Calculated properties

In the lab, YTaO4 (C2/c) at ambient pressure shows a band gap of 5.0 eV (transmittance). YTaO4 (P-4m2) (at 4 GPa) was studied in DFT-r2SCAN, where its calculated minimum direct band gap equals 3.320 eV. Al2PSb (R3m) (+3.6% shear strain between [1-100] and [11-20]) was studied in GW (G0W0@PBE), where its calculated bandgap equals 0.92 eV. Measurements on unstrained LaOCl (P4/nmm) find a volume of 19.47 Å³/atom (293 K, diffraction). Within CHGNet 0.3.0+D3(BJ) (machine-learned potential), PbFCl-type LaOCl (+1.5% biaxial strain in the (001) plane) is found to have a volume of 19.4 Å³/atom. calcite-type GaBO3 was studied in DFT-HSE06, where its calculated bandgap equals 6.23 eV.